compound	space group	measured	method	remark	result
Sr4RuO6	R-3c	-	r2SCAN meta-GGA	-	largest atomic moment 1.17 μB; magnetisation 0.00 T; lead of parallel spins over the best other order -7 meV per magnetic atom
Ba$_2$Ni	C2/m, No. 12	-	r2SCAN+rVV10	-	largest atomic moment 0.37 μB; magnetisation 0.00 T; size of the spin polarisation at Fermi level 0.00 %; lead of parallel spins over the best other order -8 meV per magnetic atom
Pt2CoGa	I4/mmm	-	r2SCAN meta-GGA	-	largest atomic moment 2.04 μB; magnetisation 0.46 T; size of the spin polarisation at Fermi level 6 %; lead of parallel spins over the best other order 95 meV per magnetic atom
LaTi3VN5	Pmmn	-	r2SCAN meta-GGA	-	largest atomic moment 0.91 μB; magnetisation 0.00 T; size of the spin polarisation at Fermi level 0.00 %; lead of parallel spins over the best other order -56 meV per magnetic atom
Ca$_2$Co$_{14}$B	P4$_2$/mnm, No. 136	-	r2SCAN meta-GGA	-	largest atomic moment 2.00 μB; magnetisation 1.27 T; size of the spin polarisation at Fermi level 46 %; lead of parallel spins over the best other order 46 meV per magnetic atom
Y$_3$IrC	Cmcm, No. 63	-	r2SCAN meta-GGA	the magnetic order is undecided	largest atomic moment 0.05 μB; magnetisation 0.03 T; size of the spin polarisation at Fermi level 9 %
BaZrSb	P4/nmm, No. 129	-	r2SCAN meta-GGA	the magnetic order is undecided	largest atomic moment 0.19 μB; magnetisation 0.00 T; size of the spin polarisation at Fermi level 0.00 %; lead of parallel spins over the best other order -2.4 meV per magnetic atom
LiGdHg14Be4Se20	P1	-	r2SCAN+rVV10	the magnetic order is undecided	largest atomic moment 6.99 μB; magnetisation 0.08 T; lead of parallel spins over the best other order -2 meV per magnetic atom
UVO$_5$	Pbcm, No. 57	-	r2SCAN+U	-	largest atomic moment 0.88 μB; magnetisation 0.00 T; lead of parallel spins over the best other order -11 meV per magnetic atom
diiron nitride	P-1, No. 2	Fe2N (Pbcn): ordered moment = 0.06 μB (for Fe, average moment per Fe); Fe2N (ζ, Pbcn): saturation moment per atom = 0.033 μB (0 K)	r2SCAN meta-GGA	-	largest atomic moment 2.90 μB; magnetisation 1.19 T; size of the spin polarisation at Fermi level 33 %; lead of parallel spins over the best other order -46 meV per magnetic atom
V$_5$WO$_{12}$	Cmmm, No. 65	-	r2SCAN meta-GGA	the magnetic order is undecided	largest atomic moment 1.25 μB; magnetisation 0.45 T; size of the spin polarisation at Fermi level 100 %; lead of parallel spins over the best other order 4 meV per magnetic atom
TaVC$_2$	R-3m, No. 166	-	r2SCAN meta-GGA	-	largest atomic moment 0.57 μB; magnetisation 0.00 T; size of the spin polarisation at Fermi level 0.00 %; lead of parallel spins over the best other order -11 meV per magnetic atom